Simulation summary

[r2SCAN meta-GGA] CuHf5Sb3 in P6_3/mcm, Sb-site Bi (Bi_Sb), 1/12 substitution: substitution energy = 1.02 eV
[DFT (PBEsol)] Al8FeMn7 in Cmmm, middle dopant–dopant configuration (remark: doubtful: the cells may differ in a second way, such as a distortion that only some of them made, so their differences needn't come from the stated change): interaction energy of the pair (negative for attraction) = 0.104 eV
[DFT (PBEsol)] BaMg2AuAg in I4mm, (100) surface, 6.7 Å film: surface energy = 0.75 J/m²
[SCAN+rVV10] Sc3Y5Sb8 in R-3m, neutral Sc antisite on the Y site (Sc_Y) (site 1 of 3), 32-site supercell, all Δμ = 0 relative to the elemental phases (remark: doubtful: it includes the strain energy of another functional's geometry): defect formation energy = 0.50 eV
[r2SCAN meta-GGA] Sn3Pd12Pt in P4/mmm, Pd-site Zn (Zn_Pd) (site 2 of 5), 1/24 substitution: lattice constant a = 4.035 Å, lattice constant c = 15.47 Å, mean distance from the doped site to its 12 nearest neighbours = 2.788 Å, change in volume per atom = -0.080 %
[HSE12s] Ba2YCu4O8 in Cmmm, Li substituting for Cu (site 1 of 2), 25% Li: density of states within about 0.4 eV of the Fermi level = 0.099 states/eV per atom
[PET-OMat-S (machine-learned potential)] hexagonal BaBr2: volume = 35.3 Å³ per atom [lab value: BaBr2 (Pnma): volume 33.90 Å³/atom (diffraction)]
[MACE-MPA-0 (machine-learned potential)] Sn4CaSe5 in Immm, neutral missing Se atom (V_Se) (site 1 of 3), 30-site supercell, all Δμ = 0 relative to the elemental phases: defect formation energy = 2.15 eV
[r2SCAN meta-GGA] Ga2Te5 in I4/m: volume = 32.8 Å³ per atom
[HSE06 hybrid DFT] Bi2UO6 (11-20) surface in P-3m1, t_film = 5.8 Å: ionization potential = 6.86 eV
[vdW-DF3-opt1] ZnAu8Hf2 in C2/m, neutral interstitial Zn (Zn_i), 33-site supercell, all Δμ = 0 relative to the elemental phases (remark: doubtful: it includes the strain energy of another functional's geometry): defect formation energy = 0.27 eV
[PBEsol+SOC] Os2NpSi2 (100) surface in I4/mmm, t_film = 6.2 Å: work function = 4.44 eV
[DFT (PBEsol)] MgCd2Se3 in Cm, P substituting for Se (site 2 of 6), 1 in 12 (remark: doubtful: it relaxed to a cell whose proportions differ from the given one's by over 8%): net spin moment of the cell = 0.551 μB, largest spin moment on one atom = 0.158 μB
[r2SCAN+rVV10] Ca4BiTe2I in I4/mmm, (100) surface, 15.8 Å film: surface energy = 0.45 J/m²
[r2SCAN meta-GGA] CoSeS in P213: density of states within about 0.4 eV of the Fermi level = 0.758 states/eV per atom
[r2SCAN meta-GGA] Au2Pd9Mn in P4/mmm: density of states within about 0.4 eV of the Fermi level = 0.920 states/eV per atom, spin polarisation near the Fermi level = -15.75 %, largest spin moment on one atom = 4.267 μB